{"formula": "Co₄AgCu₃", "sg": "I4/mmm", "case": "+1.6% uniaxial strain parallel to [001]", "xc": "revPBE", "net magnetic moment [μB per atom]": 0.87}
{"formula": "bcc Fe", "sg": "Im-3m", "case": "-2.4% uniaxial strain along [001]", "xc": "LAK", "net magnetic moment [μB per atom]": 2.58, "experimental value": "unstrained Fe (bcc, Im-3m): saturation moment per atom 2.2 μB"}
{"formula": "Rb₂InFeF₆", "sg": "Fm3̄m", "xc": "PBE+U", "net magnetic moment [μB per atom]": 0.00}
{"formula": "Rb₃Mn₂NiF₉", "sg": "P6₃/mmc", "xc": "r2SCAN", "net magnetic moment [μB per atom]": 0.00}